Simulation summary

B1 CsI, (110) face, 11.1 Å thick layer by PBE => electron affinity 1.7 eV [lab value: CsI (Pm-3m): electron affinity = 0.1 eV]
MoB (I41/amd), (110) surface, 6.6 Å film by PBEsol => work function 4.8 eV
WMoSeTe3 (P21/m), sheet, 1 layer by HSE06@PBE (remark: doubtful) => electron affinity 3.2 eV
Hf$_5$Sc (P$\bar{6}$2m), substitutional zirconium on the scandium site, site fraction 1/6 by r²SCAN => density of states within about 0.4 eV of the Fermi energy 0.716 states/eV per atom
L12 Au$_3$Pt by r²SCAN => bulk modulus B$_0$ 180 GPa
GeTi$_2$O$_6$ (C2), (001) face, 17.8 Å thick layer by PBEsol => valence band maximum below the vacuum level 7.1 eV
Mo$_3$NbTaTi (Cmm2), (010) face, 6.8 Å thick layer by PET-OMat-S (machine-learned potential) => surface energy γ 2.3 J m-2
ordered Ge$_{0.5}$SiSn$_{0.5}$C (P3m1) by MACE-MPA-0 (machine-learned potential) => softest optical mode frequency at q = 0 (negative if unstable) 70.00 cm^-1
TiNaRbF$_6$ (F$\bar{4}$3m), (110) face, 12.0 Å thick layer by PBEsol (remark: doubtful: it includes the strain energy of another functional's geometry) => surface energy γ 0.3 J m-2
YbMg$_2$SbBi (P3m1) by SevenNet-0 (machine-learned potential) => elastic tensor component C$_{44}$ 15.88 GPa, Poisson's ratio (Voigt–Reuss–Hill average) 0.312
ZnS, slab cut parallel to the (10$\bar{1}$0) plane, ~10 Å thick, outermost S replaced by Te by r²SCAN => valence band maximum below the vacuum level 4.5 eV
ordered Co$_2$Hf$_{0.5}$Zr$_{0.5}$SiGe (Amm2) by PBE => ΔE$_f$ -0.6 eV atom⁻¹
CsCl-type AlCo, (110) face, 18.1 Å thick layer by r²SCAN => work function 4.9 eV
NbC (P63/mmc) by PBE => volume per atom 13 Å^3/atom [lab value: NbC (Fm-3m): volume = 11.16 Å³/atom (diffraction)]
TiHfZrSr$_3$O$_9$ (Amm2) by LDA => effective mass of electrons 0.64 m0
In$_2$YN$_3$ (Immm) by PBE0@PBE => calculated direct band gap 2.245 eV